Calculated properties

- Ba3Au2Zn2P4 (P-3m1), under an applied pressure of 2 GPa: DFT (r2SCAN) lattice parameter a 4.280 Å, c-axis length 16.38 Å, mass density 6.778 g/cm^3, average nearest-neighbor distance ⟨dNN⟩ 2.679 Å, minimum first-shell distance around Ba 3.206 Å, first-shell Ba bond distance (max.) 3.643 Å
- Pb4Sn4S2Te5Se (P2/m): DFT (r2SCAN) lattice parameter a 7.676 Å, b 4.436 Å, c-axis length 14.69 Å, mass density 7.029 g/cm^3, average nearest-neighbor distance ⟨dNN⟩ 3.077 Å, conventional unit-cell parameter β 99.99 °
- A15 Cr3Pt, under an applied pressure of 5 GPa: DFT (r2SCAN) lattice parameter a 4.603 Å, mass density 11.95 g/cm^3, average nearest-neighbor distance ⟨dNN⟩ 2.369 Å, minimum first-shell distance around Cr 2.302 Å, first-shell Cr bond distance (max.) 2.819 Å, dilatation ΔV/V -1.685 %; vs measured: Cr3Pt (Pm-3n) at ambient pressure: a = 4.706 Å (diffraction)
- Na3Li5MnO6 (Cmc2_1): PBE+U lattice parameter a 9.755 Å, b 5.910 Å, c-axis length 12.63 Å